Simulation summary

PBEsol predicts that HgRhF6 (R-3) has a theoretical bandgap energy of 0.00 eV.

PBEsol gives CaPdO3 (Cmcm) a compression modulus of 158 GPa.

PBEsol gives YInSe3 (Pnma) a m_h* (harmonic average over directions) of 0.355 m_0.

optB88-vdW predicts that TaZn3 (P-6m2) has a N(E) within ~0.2 eV of E_F of 0.529 states/eV per atom and an average Fermi velocity of 5.410 10⁵ m/s.

PET-OMat-S (machine-learned potential) gives YPt3Ga4 (P4/mmm) a ΔE_f of -0.78 eV/atom.

In the lab, SrZnO2 (Pnma) shows a volume of 13.90 Å³/atom (diffraction). PBEsol gives SrZnO2 (Cmcm) a mean atomic volume of 13.6 Å3/atom.

PBEsol predicts that ordered Cd0.75Hg0.25SnS (Cm) (+2% [001] uniaxial strain) has a N(E) within ~0.4 eV of E_F of 0.236 states/eV per atom, a strain energy of 1.092 meV atom⁻¹ and a σ (uniaxial, tension positive) of 0.658 GPa.

OFR2 gives LaCuZn2Al (Imm2) a N(E) within ~0.2 eV of E_F of 0.681 states/eV per atom.

HSE12s predicts that Hg2Ga2S3Se (Cm) (on the lattice of In2Ga2S3Se) has a theoretical bandgap energy of 0.00 eV.

HISS predicts that BiSb3STe5 (Pm) has a theoretical E_g (direct) of 0.654 eV.

r2SCAN+SOC gives Ta2CrCo (Fm-3m) a magnetic moment of 0.28 μB per atom.

r2SCAN predicts that PbZn3S2Te2 (R3m) has a ρ of 5.587 g/cm³, an average nearest-neighbour interatomic distance of 2.529 Å, a unit-cell edge length a of 4.047 Å, a unit-cell edge length c of 45.42 Å and a ⟨d⟩ from the Pb site to its 4 NNs of 3.126 Å.

RPA@r2SCAN predicts that Zr2Al (I4/mcm) has a ΔE_f of -0.34 eV/atom.

HSE06 predicts that SrZrV2O8 (P-3m1) has a ρ of 3.604 g/cm³, an average nearest-neighbour interatomic distance of 1.795 Å, a unit-cell edge length a of 5.607 Å, a unit-cell edge length c of 6.917 Å and a ⟨d⟩ from the Zr site to its 6 NNs of 2.075 Å.

WC gives MgZnSe2 (P3m1) (remark: without LO-TO splitting) a highest phonon wavenumber at q = 0 (without LO–TO splitting) of 297 cm-1.

MACE-MPA-0 (machine-learned potential) gives AgSbAs2 (I-42d) (remark: without LO-TO splitting) a highest phonon wavenumber at q = 0 (without LO–TO splitting) of 200 cm-1.

WC predicts that Hf3Co3Ni3In2Ga (Imm2) (remark: doubtful: it includes the strain energy of another functional's geometry) has a ΔE_f of -0.38 eV/atom.

r2SCAN predicts that LaCu3 (R-3m) has a ΔE_f of -0.14 eV/atom.

r2SCAN+rVV10 gives ordered Sn0.25Si0.75 (Imm2) (+1.6% [001] uniaxial strain) a mean atomic volume of 23.4 Å3/atom.

In the lab, TiO2 (C2/m) shows a band gap of 3.0 eV (TiO2 (B), n-type). AM05 predicts that TiO2-B has a theoretical bandgap energy of 2.74 eV.

In experiments on BaO (Fm-3m), the highest zone-centre phonon is 146 cm⁻¹ (infrared TO mode). PET-OMAD-S (machine-learned potential) gives BaO (P63/mmc) (remark: without LO-TO splitting) a highest phonon wavenumber at q = 0 (without LO–TO splitting) of 264 cm-1.

vdW-DF3-opt1 gives Ti2PdZn (I4/mmm) a N(E) within ~0.2 eV of E_F of 1.096 states/eV per atom and an average Fermi velocity of 3.810 10⁵ m/s.

PBEsol predicts that LuPd2Ge2 (I4/mmm) has a 300 K lattice-scattering resistivity in the basal plane of 39.23 μΩ-cm, a phonon-limited electrical resistivity ρ_c at 300 K of 15.23 μΩ-cm, a total EPC strength λ of 0.644 and an electron mean free path at 300 K of 4.794 nm.

GFN1-xTB (tight binding) predicts that InGa3P3As (P3m1) has a mean atomic volume of 23.4 Å3/atom.

HSE06 gives ordered Mg0.5Cd0.5Cu2O3 (Pmm2) a G_Hill of 47.80 GPa, a VRH-averaged elastic modulus E of 122.6 GPa, a maximum phonon frequency at Γ (simulation cell) of 574.5 cm-1, an energy of mixing ΔE_mix (reference states: MgCu2O3 and CdCu2O3, both in space group Pmmn) of 8.708 meV atom⁻¹, a VRH Poisson's ratio of 0.282 and a longitudinal sound speed in the polycrystalline material of 5.050 km s⁻¹.

In experiments on CdV2O4 (Fd-3m), the volume is 11.74 Å³/atom (diffraction). PBEsol gives CdV2O4 (Fd-3m) (remark: not the ground state) a mean atomic volume of 11.5 Å3/atom.

PET-OMAD-S (machine-learned potential) gives Cu2AuZn3 (P4/mmm) (remark: doubtful: it relaxed to a cell whose proportions differ from the given one's by over 8%; without LO-TO splitting) a highest phonon wavenumber at q = 0 (without LO–TO splitting) of 194 cm-1.

vdW-DF-cx predicts that ordered Mg0.25Hg0.75S (P3m1) has a lowest optical phonon frequency at Γ (imaginary shown as negative) of 16.92 cm-1.

MS0 gives MgAuZn2Se4 (I-42m) a N(E) within ~0.2 eV of E_F of 0.602 states/eV per atom.

PBEsol gives wurtzite CdSe (P63mc) (4 GPa) (remark: without LO-TO splitting) a highest phonon wavenumber at q = 0 (without LO–TO splitting) of 207 cm-1.

r2SCAN predicts that ZrMn2B4 (Imm2) has an average distance between Mn and its 6 nearest neighbours of 2.274 Å.

r2SCAN predicts that TaAsP (P4/nmm) has a mean atomic volume of 16.2 Å3/atom.